{"formula": "Mo₂PtTi₃", "sg": "P4/mmm, no. 123", "xc": "HSE", "V/N [Å³ per atom]": 15.5}
{"formula": "B2 MnNi", "case": "+3% uniaxial deformation along [001]", "xc": "PET-OMat-S (machine-learned potential)", "V/N [Å³ per atom]": 12.4, "experimental value": "unstrained MnNi (Pm-3m): volume = 13.23 Å³/atom (diffraction)"}
{"formula": "In2SnTe", "sg": "I-42d", "xc": "TPSSh", "V/N [Å³ per atom]": 36.9}
{"formula": "O₂Si", "sg": "Cc, no. 9", "case": "biaxially strained by -0.8% in the (010) plane", "xc": "non-SCC DFTB (tight binding)", "V/N [Å³ per atom]": 14.1, "experimental value": "unstrained O2Si (Cc): volume = 14.74 Å³/atom (diffraction)"}
{"formula": "Ag2CdTiS2Te2", "sg": "Fmm2", "xc": "HSE", "V/N [Å³ per atom]": 27.7}
{"formula": "Ca₃N₃Ta", "sg": "Cmcm, no. 63", "xc": "r²SCAN", "V/N [Å³ per atom]": 17.1}
{"formula": "Y4NiCu3", "sg": "P4/mmm", "xc": "r2SCAN+rVV10", "V/N [Å³ per atom]": 20.1}
{"formula": "AgCuF₆", "sg": "P312, no. 149", "xc": "LDA+U", "remark": "doubtful: a missing or small moment may come from starting with too little spin, or none", "V/N [Å³ per atom]": 11.3}
{"formula": "Ag2In2STe3", "sg": "C2", "case": "at 1.5 GPa", "xc": "r²SCAN", "V/N [Å³ per atom]": 30.4}
{"formula": "Cu7Si", "sg": "Fm-3m", "xc": "TM", "V/N [Å³ per atom]": 11.4}
{"formula": "As₅B₂Ga₂In", "sg": "R3m, no. 160", "case": "at a pressure of 1.5 GPa", "xc": "HISS", "V/N [Å³ per atom]": 19.4}
{"formula": "Pd₃Rh", "sg": "Pm3̄m, no. 221", "xc": "HSE", "V/N [Å³ per atom]": 14.5}
{"formula": "CaH4S2Br2", "sg": "C2/m", "xc": "r²SCAN", "V/N [Å³ per atom]": 21.7}
{"formula": "AlCuY", "sg": "P6̄2m, no. 189", "xc": "GGA-PBEsol", "V/N [Å³ per atom]": 18.5}
{"formula": "I₄Si", "sg": "I4̄2m, no. 121", "xc": "rev-vdW-DF2", "V/N [Å³ per atom]": 44.3, "experimental value": "I4Si (Pa-3): volume = 42.98 Å³/atom (diffraction)"}
{"formula": "ordered Mg₀.₂₅Zn₀.₇₅S₀.₅Se₀.₅", "sg": "C2, no. 5", "xc": "PET-OMAD-S (machine-learned potential)", "V/N [Å³ per atom]": 21.6}
{"formula": "SiTe₂", "sg": "I4̄2d, no. 122", "case": "-0.8% uniaxial deformation along [001]", "xc": "GGA-PBEsol", "V/N [Å³ per atom]": 32.4}
{"formula": "LuNaSe₂", "sg": "R3̄m, no. 166", "xc": "BLYP+U", "V/N [Å³ per atom]": 26.4}
{"formula": "CdLi₂S₂SeSiTe", "sg": "P1, no. 1", "xc": "PET-MAD-S 1.6 (machine-learned potential)", "V/N [Å³ per atom]": 23.5}
{"formula": "ordered Al₀.₂₅In₀.₂₅Ga₀.₅As₀.₇₅Sb₀.₂₅", "sg": "Amm2, no. 38", "xc": "PET-OMat-S+D3(BJ) (machine-learned potential)", "V/N [Å³ per atom]": 25.7}
{"formula": "AlCMn₄", "sg": "I422, no. 97", "xc": "r²SCAN", "V/N [Å³ per atom]": 9.9}
{"formula": "LiS₂Sc", "sg": "R3m, no. 160", "xc": "r²SCAN", "V/N [Å³ per atom]": 19.8}
{"formula": "α′-Ag3In", "sg": "Pm-3m", "xc": "HSEsol", "V/N [Å³ per atom]": 17.8, "experimental value": "volume = 17.79 Å³/atom (diffraction)"}
{"formula": "3R-AlCuO₂", "case": "biaxially strained by +1% in the (101̄0) plane", "xc": "GGA-PBEsol", "V/N [Å³ per atom]": 10.1, "experimental value": "unstrained AlCuO2 (R-3m): volume = 10.04 Å³/atom (diffraction)"}
{"formula": "PSeZn", "sg": "Pmn2₁, no. 31", "xc": "r²SCAN", "V/N [Å³ per atom]": 19.5}
{"formula": "IrMgPtSc", "sg": "F4̄3m, no. 216", "xc": "SCAN+rVV10", "V/N [Å³ per atom]": 15.5}
{"formula": "B₄Mo₃Ti", "sg": "Pmm2, no. 25", "xc": "GAM", "V/N [Å³ per atom]": 9.9}
{"formula": "PdSnIn2", "sg": "Cmmm", "xc": "optB88-vdW", "V/N [Å³ per atom]": 25.5}
{"formula": "AsF₅ORb₂", "sg": "I4mm, no. 107", "xc": "AM05", "V/N [Å³ per atom]": 18.4}
{"formula": "ordered In₀.₈Ga₀.₂As₀.₂Sb₀.₈", "sg": "Imm2, no. 44", "case": "biaxially strained by +1.2% in the (001) plane", "xc": "DFT-LDA", "V/N [Å³ per atom]": 31.6}
{"formula": "Mg3PCl3", "sg": "Pm-3m", "xc": "BEEF-vdW", "V/N [Å³ per atom]": 20.7}
{"formula": "ordered Cd₀.₈Zn₀.₂O", "sg": "I4, no. 79", "xc": "GGA-PBEsol", "V/N [Å³ per atom]": 12.3}